Task: estimate the HSE result for CoCuSn₂ [I4̄m2] (remark: doubtful: the run may have ended in a false, metastable or unconverged electronic or spin state).
Answer: N(E) within ~0.2 eV of E_F 0.308 states/eV per atom, spin polarisation near the Fermi level -5.55 % and largest atomic spin magnetic moment 2.019 μ_B

Task: estimate the r²SCAN result for SSeZn₂ [P4̄m2].
Answer: mean atomic volume 21.1 A^3/atom

Q: What does GGA-PBEsol give for Mg2Sc2MoWO8 [C2/m] (-0.75% uniaxial strain along [010]) (remark: not the ground state; without LO-TO splitting)?
A: The highest optical phonon frequency at Γ is 663 cm-1.

Task: estimate the r2SCAN+D3(BJ) result for sulfuryl chloride [Fdd2] (pressurized to 2 GPa) (remark: doubtful).
Answer: c-axis length 5.594 Å

Q: What does PET-OMat-S (machine-learned potential) give for In₂Mn [P4/mmm]?
A: The mean atomic volume is 20.2 A^3/atom.

Task: estimate the rVV10 result for AsBr₄Cd₄Sb₃ [Cm].
Answer: mean atomic volume 31.0 A^3/atom

Task: estimate the PET-OMAD-S (machine-learned potential) result for AsISr₂ [R3̄m].
Answer: mean atomic volume 34.6 A^3/atom

Task: estimate the r2SCAN+SOC result for AsBa₂BiCd [Cmc2₁].
Answer: formation enthalpy -1.05 eV atom⁻¹

Q: What does GGA-PBEsol give for Mg₂Si₂Y [P4/mmm] (biaxially strained by +0.8% in the (001) plane)?
A: The N(E) within ~0.2 eV of E_F is 0.355 states/eV per atom, the E_strained − E_unstrained is 1.258 meV atom⁻¹ and the average in-plane normal stress (+ tensile, − compressive) is 1.256 GPa.

Task: estimate the AM05 result for CuAl3P2Se2 [P-4m2] (remark: doubtful: it includes the strain energy of another functional's geometry).
Answer: formation enthalpy -0.55 eV atom⁻¹

Task: estimate the PET-MAD-S 1.6 (machine-learned potential) result for MgTe₂Zn [P4̄m2].
Answer: mean atomic volume 31.0 A^3/atom

Q: What does r²SCAN give for AlB₂GaIn₂N₆ [P1]?
A: The distance from aluminum to the furthest atom in its first coordination sphere is 1.964 Å.

Task: estimate the r²SCAN result for barium oxide [P6₃/mmc].
Answer: structural energy difference relative to the P63mc form -56.17 meV atom⁻¹

Q: What does GGA-PBEsol give for C₃Ge₄Si₃Sn₂ [P1] (remark: doubtful: it relaxed to a cell whose proportions differ from the given one's by over 8%)?
A: The bulk modulus B is 90 GPa.

Task: estimate the rVV10 result for BiCl₆Tl [P312].
Answer: theoretical electronic band gap 1.45 eV

Q: What does GGA-PBEsol give for Sn3Pb6Si [R3m]?
A: The lowest q = 0 optical phonon frequency ν_opt (minus sign if imaginary) is 15.11 cm-1.

Q: What does AM05 give for Ga₃YZn [I4mm]?
A: The formation enthalpy is -0.43 eV atom⁻¹.

Task: estimate the vdW-DF3-opt2 result for Al₅CuY [P4/mmm].
Answer: N(E) within ~0.2 eV of E_F 0.349 states/eV per atom

Q: What does optB88-vdW give for Sc2Ag3 [I4/mmm] (at 10 GPa)?
A: The N(E) within ~0.2 eV of E_F is 0.681 states/eV per atom.

Task: estimate the optB88-vdW result for BaNiO3 [P63mc] (-3% uniaxial strain along [11-20]) (remark: doubtful).
Answer: mean atomic volume 13.1 A^3/atom
Experiment gives unstrained BaNiO3 (P63mc) a volume of 13.20 Å³/atom (diffraction).

Task: estimate the r2SCAN+D4 result for KNaTe [P-62m].
Answer: formation enthalpy -1.17 eV atom⁻¹

Q: What does r²SCAN give for InGa3PAs3 [Pmm2]?
A: The theoretical smallest direct gap is 0.838 eV.

Task: estimate the r²SCAN result for CaCd2Zn2Te5 [R3m] (remark: without LO-TO splitting).
Answer: highest optical phonon frequency at Γ 232 cm-1

Task: estimate the r2SCAN+D4 result for rhombohedral bismuth.
Answer: N(E) within ~0.2 eV of E_F 0.075 states/eV per atom